Computed values

Q: What does PBE+D3(BJ) give for PtHfS4 (P2/m) ((100) biaxial strain, ε = -1%) (remark: without LO-TO splitting)?
A: The highest optical phonon frequency at Γ is 351 1/cm.

Task: estimate the PBE+D3(BJ) result for ordered Ge0.5Si0.5O2 (Cmmm) ([001], [100] shear strain component = +3.38%) (remark: without LO-TO splitting).
Answer: highest optical phonon frequency at Γ 860 1/cm

Task: estimate the DFT-r2SCAN result for AlB2-type hafnium diboride (P6/mmm) (under uniaxial strain of +1.6% in the [0001] direction, other dimensions fixed) (remark: without LO-TO splitting).
Answer: highest optical phonon frequency at Γ 824 1/cm

Task: estimate the GFN1-xTB (tight binding) result for nickel disilicide (Fm-3m) (at 1.5 GPa) (remark: without LO-TO splitting).
Answer: highest optical phonon frequency at Γ 201 1/cm

Task: estimate the PET-MAD-S 1.6 (machine-learned potential) result for ordered Sn0.5Ge0.5O2 (Cmmm) (-0.75% [010] uniaxial strain) (remark: without LO-TO splitting).
Answer: highest optical phonon frequency at Γ 813 1/cm

Task: estimate the SevenNet-l3i5 (machine-learned potential) result for Pb2GeSiO8 (Cmm2) (remark: without LO-TO splitting).
Answer: highest optical phonon frequency at Γ 710 1/cm

Task: estimate the DFT-PBEsol result for L10 CuAu ((001) biaxial strain, ε = +1%) (remark: without LO-TO splitting).
Answer: highest optical phonon frequency at Γ 202 1/cm

Task: estimate the MS2 result for a free-standing 2D crystal of hafnium disulfide (biaxially strained in plane by +1.5%) (remark: without LO-TO splitting).
Answer: highest optical phonon frequency at Γ 321 1/cm

Task: estimate the PET-OMat-S (machine-learned potential) result for Fe2RbO6 (Fd-3m) (remark: without LO-TO splitting).
Answer: highest optical phonon frequency at Γ 523 1/cm

Q: What does DFT (LDA) give for ordered In0.5Al0.5Sb (P-4m2) ((001) biaxial strain, ε = -2.25%) (remark: without LO-TO splitting)?
A: The highest optical phonon frequency at Γ is 324 1/cm.

Q: What does DFT (LDA) give for Zr2CN (P4/mmm) (-3% [001] uniaxial strain) (remark: without LO-TO splitting)?
A: The highest optical phonon frequency at Γ is 615 1/cm.

Task: estimate the DFT (LDA) result for a free-standing 2D crystal of AlBSb2 (remark: without LO-TO splitting).
Answer: highest optical phonon frequency at Γ 684 1/cm

Task: estimate the EAM (force field) result for CoNiAl2 (P4/mmm) (at 3 GPa) (remark: without LO-TO splitting).
Answer: highest optical phonon frequency at Γ 374 1/cm

Task: estimate the PET-OMat-S (machine-learned potential) result for Fe4CoNi5 (P4/mmm) (remark: without LO-TO splitting).
Answer: highest optical phonon frequency at Γ 283 1/cm

Q: What does MACE-MPA-0 (machine-learned potential) give for AgHoSe2 (I41/amd) (remark: without LO-TO splitting)?
A: The highest optical phonon frequency at Γ is 156 1/cm.

Task: estimate the DFT-PBE result for L10 FePt (P4/mmm) (+0.8% biaxial strain in the (001) plane) (remark: without LO-TO splitting).
Answer: highest optical phonon frequency at Γ 224 1/cm

Q: What does PET-OMat-S (machine-learned potential) give for BiCuCoSn (P3m1) (remark: without LO-TO splitting)?
A: The highest optical phonon frequency at Γ is 211 1/cm.

Q: What does DFT-PBE give for AlTlH4 (C2/c) (remark: without LO-TO splitting)?
A: The highest optical phonon frequency at Γ is 1725 1/cm.

Q: What does PET-OMat-S (machine-learned potential) give for VHfCSi (R3m) (remark: without LO-TO splitting)?
A: The highest optical phonon frequency at Γ is 624 1/cm.

Q: What does DFT (LDA) give for ordered ZnSe0.5Te0.5 (P3m1) (remark: without LO-TO splitting)?
A: The highest optical phonon frequency at Γ is 221 1/cm.

Q: What does DFT-PBE give for Zr3NbO8 (Pmm2) (remark: without LO-TO splitting)?
A: The highest optical phonon frequency at Γ is 671 1/cm.

Task: estimate the DFT-r2SCAN result for a free-standing 2D crystal of ScTeCl (biaxially strained in plane by +3%) (remark: without LO-TO splitting).
Answer: highest optical phonon frequency at Γ 283 1/cm

Task: estimate the DFT-r2SCAN result for C15 TaV2 (Fd-3m) (+2% uniaxial strain along [001]) (remark: without LO-TO splitting).
Answer: highest optical phonon frequency at Γ 355 1/cm

Q: What does rev-vdW-DF2 give for Sn2Ge2Se3Te (Pm) (remark: without LO-TO splitting)?
A: The highest optical phonon frequency at Γ is 205 1/cm.

Task: estimate the PET-OMAD-S (machine-learned potential) result for AlAgCaLi (F-43m) (at 2.5 GPa) (remark: without LO-TO splitting).
Answer: highest optical phonon frequency at Γ 330 1/cm

Q: What does DFT-PBEsol give for TaK2SbO6 (P4/mmm) (remark: without LO-TO splitting)?
A: The highest optical phonon frequency at Γ is 808 1/cm.

Task: estimate the PET-OMat-S (machine-learned potential) result for HfSiW2O10 (Pmm2) (remark: without LO-TO splitting).
Answer: highest optical phonon frequency at Γ 962 1/cm

Q: What does DFT (LDA) give for chalcopyrite ZnGeAs2 (I-42d) (+0.5% uniaxial strain along [001]) (remark: without LO-TO splitting)?
A: The highest optical phonon frequency at Γ is 278 1/cm.
In the lab, unstrained ZnGeAs2 (I-42d) shows a highest zone-centre phonon of 276 cm⁻¹ (room-temperature micro-Raman).

Q: What does PET-OMAD-S (machine-learned potential) give for Ag3In3AuSb (Pmm2) (remark: without LO-TO splitting)?
A: The highest optical phonon frequency at Γ is 150 1/cm.

Task: estimate the SevenNet-0 (machine-learned potential) result for BiBaLi (P-62m) (+2% [0001] uniaxial strain) (remark: without LO-TO splitting).
Answer: highest optical phonon frequency at Γ 198 1/cm

Q: What does r2SCAN+D3(BJ) give for cubic SrTiO3 (Pm-3m) (+4.5% biaxial strain in the (001) plane, other dimensions held) (remark: without LO-TO splitting)?
A: The highest optical phonon frequency at Γ is 491 1/cm.
Experiment gives unstrained SrTiO3 (cubic perovskite, Pm-3m) a highest zone-centre phonon of 546.1 cm⁻¹ (single crystal, 300 K, FTIR reflectivity).

Q: What does PET-OMat-S (machine-learned potential) give for ordered AlAs0.875P0.125 (Pmm2) (remark: without LO-TO splitting)?
A: The highest optical phonon frequency at Γ is 411 1/cm.